First-principles data

Crystal	Space group	Case	Theory	Result	lab value
hexagonal Cd4ZnS5	#186	-	r2SCAN, averaged at 300 K, over all directions	direction-averaged hole mass 1.33 m_e	-
Zr3N2	Immm	(105) surface	r2SCAN+rVV10	work function Φ 2.94 eV	-
cubic SrPdSi	#198	-	r²SCAN	E_form -0.81 eV/atom	-
ZrPt2In7	I4/mmm	(100) surface	r²SCAN	work function Φ 4.43 eV	-
rhombohedral lithium hexafluoroarsenate (LiAsF6)	#148	-	r2SCAN+rVV10	shear modulus G 25 GPa; Young's modulus of elasticity 59 GPa	-
rock-salt lithium bromide	-	-	an optimally tuned hybrid with spin-orbit coupling	theoretical energy band gap 7.78 eV	band gap 7.6 eV
tetragonal Tl2MgSnSe4	#121	start: r²SCAN	G0W0 from r2SCAN	smallest vertical quasi-particle gap at the G₀W₀ level with an r²SCAN reference 1.57 eV; E_g,dir − E_g (G0W0 on r2SCAN) 0.00 eV	-
monoclinic TiNb4In	#8	-	r²SCAN	largest atom-resolved magnetic moment 0.88 μ_B; volume magnetization μ_0M 0.00 T; absolute DOS spin polarization at E_F 0.00 %; magnetic energy difference ΔE = E_other − E_FM (lowest-energy other order) -12 meV per magnetic atom	-
tetragonal AgAu5Al	#123	-	r²SCAN	E_form -0.17 eV/atom	-
cubic Y3AlN	#221	-	PBEsol	E_form -1.02 eV/atom	-
MgTaIr2	Fm-3m	-	r²SCAN	magnetization M 0.23 Bohr magnetons per atom	-
cubic cesium iodide (CsI)	#225	(100) surface	r2SCAN+rVV10	E_surf 0.13 J m-2	-
tetragonal La2Mn3ZnGe4 (100)	#132	-	r²SCAN	work function Φ 3.55 eV	-
orthorhombic In3AlN4	#31	-	r²SCAN	E_form -0.47 eV/atom	-
cubic FeCo7	#229	-	r2SCAN+rVV10	theoretical energy band gap 0.00 eV	-
monoclinic Hf3NiGe3 (001)	#12	non-spin-polarized	r²SCAN	work function Φ 3.99 eV	-
orthorhombic Zr3ZnGa3	#63	-	r²SCAN	E_form -0.60 eV/atom	-
orthorhombic BaGa2B2O7	#63	-	G0W0 from r2SCAN	one-shot GW band gap 7.18 eV	-
orthorhombic ScRuP	#62	-	r²SCAN	theoretical density 6.51 g cm⁻³; formation energy ΔE_cp relative to the most competing phases 57 meV atom⁻¹; cohesion energy 5.80 eV/atom; electronic DOS g(E_F) 0.33 per eV per atom	-
orthorhombic TaRhSi (012)	#62	-	r²SCAN	work function Φ 4.44 eV	-
Zr5Sn3C	P63/mcm	(10-10) surface	r²SCAN	H adsorption energy (r2SCAN) -0.85 eV	-
rhombohedral Ag3AsSe3	#161	-	HSE06 with spin-orbit coupling	theoretical energy band gap 1.46 eV	-
rhombohedral Bi3Se2 (01-15)	#166	-	r2SCAN+rVV10	E_surf 0.35 J m-2	-
MgGa2SnAs4	I-42m	(102) surface	RPBE	hydrogen adsorption energy calculated with the RPBE functional -0.03 eV	-
tetragonal HfFe31Pd32	#139	-	r²SCAN	shear modulus G 72 GPa; Young's modulus of elasticity 190 GPa	-
monoclinic NaHgGe (11-1)	#14	-	r²SCAN	E_surf 0.46 J m-2	-
orthorhombic Y5Ir2Te2	#64	-	r2SCAN+rVV10	atomic volume 25.8 Å³ per atom	-
chalcopyrite silver aluminum selenide (110)	-	-	r²SCAN	ionization potential (IP) 6.07 eV	-
tetragonal K2HgSnS4	#121	-	HSE06	theoretical E_g (direct) 2.96 eV; theoretical electronic band gap E_g with SOC included 2.94 eV	-
monoclinic SnGeO4	#13	-	derived from HSE06, and from the study of self-trapping (r2SCAN, with the carrier's self-interaction removed), with any spin-orbit correction	theoretical E_g (incl. any SOC shift) − STH level depth 1.85 eV	-
trigonal LaTiSbO6	#149	-	HSE06	theoretical E_g (direct) 4.88 eV; theoretical electronic band gap E_g with SOC included 4.74 eV; theoretical density 5.51 g cm⁻³; formation energy ΔE_cp relative to the most competing phases -13 meV atom⁻¹	-
cubic Sr6NbO8	#225	-	HSE06	theoretical energy band gap 1.32 eV	-